CaPdTeO6 (P312, trigonal) by HISS -> V/N 13 Å³ per atom
ZrW2MoSe3S5 (Pm, monoclinic) by rev-vdW-DF2 -> V/N 20 Å³ per atom
LiSr2RuO6 (I4/m, tetragonal) by DFT-r2SCAN -> V/N 12 Å³ per atom
WAlN2 (P3m1, trigonal) by r2SCAN+D3(BJ) -> V/N 11 Å³ per atom
Ba7Sb4O (C2/m, monoclinic) by DFT-HSE06 -> V/N 43 Å³ per atom
TiPtO4 (I41md, tetragonal) by DFT-r2SCAN -> V/N 11 Å³ per atom
Al3InSe10 (P1) by rev-vdW-DF2 -> V/N 26 Å³ per atom
HfSi3Ge3C7 (Cm) by PET-OMAD-S (machine-learned potential) -> V/N 12 Å³ per atom
cesium manganese tribromide (CsMnBr3) (P63/mmc, hexagonal) by DFT-HSE06 (remark: not the ground state) -> V/N 35 Å³ per atom [measured: volume = 32.76 Å³/atom (diffraction)]
RbTl2TaSe4 (I-42m, tetragonal) by PET-OMat-S (machine-learned potential) -> V/N 35 Å³ per atom
Sc2IrNi3 (R-3m, rhombohedral) by DFT-r2SCAN -> V/N 14 Å³ per atom
Co2AlSiGe (Cm) by DFT-r2SCAN -> V/N 13 Å³ per atom
WMoS3Se (Pmn21) by r2SCAN+D3(BJ) -> V/N 19 Å³ per atom
Zr3VNi8Ga4 (Pm-3m, cubic) by DFT-r2SCAN -> V/N 13 Å³ per atom
SrAl2Po4 (I422, tetragonal) by DFT-HSE06 -> V/N 36 Å³ per atom
CoNi2Te2 (Ibam, orthorhombic) by MACE-MPA-0 (machine-learned potential) -> V/N 16 Å³ per atom